Computed values

Q: What does PBEsol give for cubic MoCoSi (space group F-43m)?
A: The formation energy is -0.25 eV atom⁻¹.

Task: estimate the GW (G0W0@PBEsol) result for trigonal In<sub>7</sub>GaSe<sub>4</sub>S<sub>4</sub> (space group P3m1).
Answer: calculated direct gap E<sub>g</sub>,dir 1.376 eV

Q: What does r²SCAN give for hexagonal Ti<sub>4</sub>Ni<sub>3</sub> (space group P6/mmm)?
A: The crystal density is 6.428 g/cm^3, the mean nearest-neighbour (NN) spacing is 2.489 Å, the cell parameter a is 4.800 Å, the lattice parameter c is 4.758 Å and the average Ti-site bond length (first coordination sphere) is 2.822 Å.

Q: What does HSE06 give for MoS3 (space group Cmcm) (remark: doubtful: it includes the strain energy of another functional's geometry)?
A: The formation energy is -0.02 eV atom⁻¹.
When MoS3 (phase not stated) is measured, the formation enthalpy is -61.2 kcal/mol (298 K).

Q: What does rev-vdW-DF2 give for InAl3Se4 (space group P63mc)?
A: The median of the optical transition energies is 4.707 eV and the harmonic mean of the directional hole effective masses is 0.372 m0.

Task: estimate the rMS-RPBEl result for hexagonal RbY<sub>2</sub>TlSe<sub>4</sub> (space group P-6m2).
Answer: formation energy -1.57 eV atom⁻¹

Task: estimate the HSE12 result for orthorhombic TaNi<sub>2</sub>B<sub>4</sub> (space group Immm).
Answer: average volume per atom 8.5 Å3/atom

Task: estimate the r²SCAN result for cubic Ti<sub>3</sub>Si (space group Fm-3m).
Answer: cell parameter a 6.277 Å, crystal density 4.612 g/cm^3 and mean nearest-neighbour (NN) spacing 2.718 Å

Q: What does MS-PBEl give for BaSrMnO4 (space group I4mm)?
A: The magnetic moment per atom is 0.00 Bohr magnetons per atom.

Q: What does HLE17 give for RuTi2O6 (space group P312)?
A: The magnetic moment per atom is 0.22 Bohr magnetons per atom.

Task: estimate the HSE06+D3 result for C7H5Br2NO2 (space group P-1) (at 4.5 GPa).
Answer: longest N bond length in the first coordination shell 1.362 Å and ΔV/V -19.41 %

Q: What does PBE0 give for NaPuCO5 (space group P63/mmc) (+2.4% biaxial strain in the (11-20) plane)?
A: The calculated bandgap is 5.20 eV.

Task: estimate the rev-vdW-DF2 result for TiS3 (space group P21/m) (+1.5% shear strain between [010] and [001]) (remark: doubtful: the gap is so narrow that the bands may be inverted).
Answer: harmonic mean of the directional hole effective masses 0.720 m0
As measured, unstrained TiS3 (P21/m) has a hole mass of 0.37 m_e (along a, nano-ARPES).

Q: What does r²SCAN give for rhombohedral MgPb<sub>4</sub>S<sub>5</sub> (space group R-3m) (-0.5% [11-20] uniaxial strain)?
A: The calculated bandgap is 0.55 eV.

Q: What does PBEsol+DMFT give for trigonal NbCrMo<sub>2</sub>C<sub>2</sub>N<sub>2</sub> (space group P-3m1) (-1.5% [11-20] uniaxial strain)?
A: The calculated bandgap is 0.00 eV.

Task: estimate the optB88-vdW result for InSc4N5 (space group I4/m) (+0.75% biaxial strain in the (001) plane).
Answer: harmonic mean of the directional hole effective masses 0.446 m0